Q: What does DFT-r2SCAN give for CuInSe2 [R-3m]?
A: The V/N is 20.2 Å³ per atom.
In experiments on CuInSe2 (I-42d), the volume is 24.29 Å³/atom (diffraction).

Q: What does MACE-MPA-0 (machine-learned potential) give for TiRuNi3Ga3 [Amm2]?
A: The V/N is 13.0 Å³ per atom.

Task: estimate the DFT-r2SCAN result for monoclinic Sc2Cu6Ge [C2/m] (-1.5% uniaxial strain along [100]).
Answer: V/N 14.3 Å³ per atom

Q: What does DFT-r2SCAN give for monoclinic Cu2CdSnS3Se [Cm] (Cm order with 67% unlike pairs)?
A: The V/N is 22.0 Å³ per atom.

Task: estimate the DFT-r2SCAN result for cubic AlYAu2 [Fm-3m].
Answer: V/N 19.6 Å³ per atom

Q: What does DFT-PBEsol give for monoclinic MgCd2Sc6Ga3 [C2/m]?
A: The V/N is 19.7 Å³ per atom.

Task: estimate the DFT-PBEsol result for tetragonal ZrCd2 [I41/amd].
Answer: V/N 20.6 Å³ per atom

Q: What does rev-vdW-DF2 give for rhombohedral Sb3Se4 [R-3m] (-2.4% uniaxial strain along [11-20])?
A: The V/N is 27.1 Å³ per atom.

Task: estimate the DFT-PBEsol result for tetragonal BaMgNi5P2 [P4/mmm].
Answer: V/N 15.1 Å³ per atom

Q: What does EAM (force field) give for hexagonal Fe2Mo [P63/mmc]?
A: The V/N is 13.1 Å³ per atom.

Q: What does BEEF-vdW give for Nb2Ir2In [P4/mbm]?
A: The V/N is 17.9 Å³ per atom.

Task: estimate the DFT-r2SCAN result for tetragonal InAlB2N4 [I-42m].
Answer: V/N 9.0 Å³ per atom

Task: estimate the r2SCAN+D3(BJ) result for triclinic C10H8Cl2F2N2Pt [P-1].
Answer: V/N 11.6 Å³ per atom
Experiment gives C10H8Cl2F2N2Pt (P-1) a volume of 11.95 Å³/atom (150 K, diffraction).

Q: What does PET-OMat-S+D3(BJ) (machine-learned potential) give for monoclinic C4H9NO4Se [Pc] (+0.8% biaxial strain in the (001) plane)?
A: The V/N is 9.7 Å³ per atom.

Task: estimate the rMS-RPBEl result for cubic BaCoZn3 [Pm-3m].
Answer: V/N 21.3 Å³ per atom

Q: What does SG4 give for tetragonal Ba3CaTa4Ir4 [I4mm]?
A: The V/N is 25.6 Å³ per atom.

Q: What does DFT-HSE06 give for PdTe [F-43m]?
A: The V/N is 26.5 Å³ per atom.
Experiment gives PdTe (P63/mmc) a volume of 21.17 Å³/atom (diffraction).

Task: estimate the DFT-PBEsol result for orthorhombic Mg2AlSbN4 [Pmn21] (+1.5% uniaxial strain along [001]).
Answer: V/N 12.7 Å³ per atom

Task: estimate the CHGNet 0.3.0 (machine-learned potential) result for NiGe [Pm-3m] (remark: doubtful: it relaxed to a cell whose proportions differ from the given one's by over 8%).
Answer: V/N 13.2 Å³ per atom
In experiments on NiGe (Pnma), the volume is 13.40 Å³/atom (diffraction).

Q: What does HSE06+D3 give for monoclinic C5H5FBrN [P21/m] (at 6 GPa)?
A: The V/N is 9.4 Å³ per atom.

Q: What does DFT-PBEsol give for monoclinic SnSi3C2Ge2 [Cm]?
A: The V/N is 15.9 Å³ per atom.

Q: What does rVV10 give for C14Cl8S2 [P21/c]?
A: The V/N is 17.0 Å³ per atom.

Q: What does DFT-PBEsol give for orthorhombic Co6CuAg [Pmm2] (at 2.5 GPa)?
A: The V/N is 11.2 Å³ per atom.

Q: What does DFT-PBEsol give for tetragonal V5W3Pd4 [I4mm] (I4mm order with 50% unlike pairs)?
A: The V/N is 14.2 Å³ per atom.

Task: estimate the DFT-PBEsol result for D03 Mn3Ga (at 6 GPa).
Answer: V/N 11.4 Å³ per atom

Task: estimate the DFT (LDA) result for tetragonal RhNi4 [I4/mmm].
Answer: V/N 10.8 Å³ per atom

Task: estimate the DFT-r2SCAN result for triclinic In4ZrTe4 [P-1] (+1% uniaxial strain along [001]).
Answer: V/N 32.9 Å³ per atom

Task: estimate the DFT-HSE06 result for tetragonal La4AsSe7 [P-4m2].
Answer: V/N 25.4 Å³ per atom

Q: What does rigid-ion Morse (force field) give for orthorhombic LiMgFeO3 [Imm2] (+0.75% uniaxial strain along [001])?
A: The V/N is 8.8 Å³ per atom.

Task: estimate the DFT-r2SCAN result for YbMnIn5 [P4/mmm].
Answer: V/N 23.8 Å³ per atom

Q: What does DFT-PBEsol give for monoclinic Fe2Co3Al [C2/m]?
A: The V/N is 11.1 Å³ per atom.

Q: What does DFT-r2SCAN give for B2 PuTe?
A: The V/N is 27.9 Å³ per atom.
In experiments on PuTe (Fm-3m), the volume is 29.55 Å³/atom (diffraction).